Comparing methods with experiment: Debye temperature

beta-brass (CuZn) (Pm-3m)
- calculated, DFT (r2SCAN): 282 K
- calculated, DFT-LDA: 265 K
- calculated, DFT (PBEsol): 263 K
- experiment: 291 K (calorimetric, specific heat below 4.2 K)
- experiment: 288 K (from elastic constants, low-temperature elastic constants)
- experiment: 252 K (β' (CsCl type), from Mössbauer second-order Doppler shift, about 49 at.% Zn, 67Zn Mössbauer second-order Doppler)
- experiment: 299 K

AgGaTe2 (I-42d)
- calculated, DFT-LDA: 190.4 K
- calculated, DFT (PBEsol): 186.9 K
- calculated, DFT (PBE): 177.4 K
- experiment: 212 K (chalcopyrite)
- experiment: 182 K (calorimetric, low-temperature heat capacity)

fcc Ir (Fm-3m)
- calculated, DFT-LDA: 451.8 K
- calculated, hybrid DFT (HSE06): 464 K
- calculated, DFT (PBE): 429.3 K
- experiment: 425 K (A1)
- experiment: 420 K (low-temperature value)

CoSb3 (Im-3)
- calculated, PBE0: 351 K
- calculated, hybrid DFT (HSE06): 348 K
- calculated, DFT (PBEsol): 332 K
- experiment: 307 K (from the speed of sound)

CdSb (Pbca)
- calculated, r²SCAN+rVV10: 196 K
- experiment: 180 K (orthorhombic, 80 K)

SrNi2Ge2 (I4/mmm)
- calculated, DFT (PBEsol): 315.5 K
- calculated, DFT (r2SCAN): 310 K
- experiment: 274 K (ThCr2Si2-type body-centered tetragonal, ceramic, calorimetric, thermal relaxation calorimetry)
- experiment: 287 K (ThCr2Si2-type body-centered tetragonal, ceramic, calorimetric, thermal relaxation calorimetry)

Na2Fe2OSe2 (I4/mmm)
- calculated, CHGNet 0.3.0 (machine-learned potential): 208.6 K
- calculated, DFT (PBEsol): 312.7 K
- calculated, DFT (r2SCAN): 329.8 K
- experiment: 277 K (polycrystal, calorimetric, T^3 term of low-temperature heat capacity)

LaCo2Ge2 (I4/mmm)
- calculated, DFT (r2SCAN): 370 K
- experiment: 370 K (single crystal, calorimetric, relaxation calorimetry)

Cu3Au-type Pt3In
- calculated, DFT (r2SCAN): 263.2 K
- calculated, DFT (PBEsol): 272.1 K
- calculated, DFT-LDA: 276.5 K
- experiment: 272 K (Cu3Au type, calorimetric, extrapolated to 0 K)

CrB-type NbB
- calculated, DFT (PBE): 751 K
- calculated, DFT (r2SCAN): 769 K
- calculated, DFT (PBEsol): 769 K
- experiment: 566 K (calorimetric, traces of Nb3B2, low-temperature specific heat)

La7Ir3 (P63mc)
- calculated, DFT (r2SCAN): 147 K
- experiment: 163 K (hexagonal Th7Fe3-type, single crystal, calorimetric, heat capacity fit above Tc)

AgCrSe2 (R3m)
- calculated, DFT (r2SCAN): 246 K
- calculated, r²SCAN, from the elastic constants: 244 K
- experiment: 172 K (polycrystal, from elastic constants, from pulse-echo speeds of sound at room temperature)

jadeite (NaAlSi2O6)
- calculated, DFT (r2SCAN): 787 K
- experiment: 719 K (jadeite, from elastic constants)
- experiment: 768 K (single crystal, from elastic constants, mean sound speed from measured single-crystal elastic constants)

YAB (YAl3(BO3)4)
- calculated, hybrid DFT (HSE06): 790 K
- calculated, PBE0: 790 K
- calculated, DFT (PBEsol): 748 K
- experiment: 820 K (calorimetric, approximate, from specific heat at 1.5-25 K)

CsSCN (Pnma)
- calculated, vdW-DF-cx: 138 K
- calculated, DFT (r2SCAN): 141 K
- calculated, DFT-LDA: 146 K
- experiment: 132 K (from elastic constants, from room-temperature ultrasonic elastic constants)

gadolinium iron garnet (Gd3Fe5O12)
- calculated, PET-OMat-S (machine-learned potential): 466.1 K
- calculated, DFT (PBEsol): 462.9 K
- calculated, DFT (r2SCAN): 483.9 K
- experiment: 491 K (from elastic constants)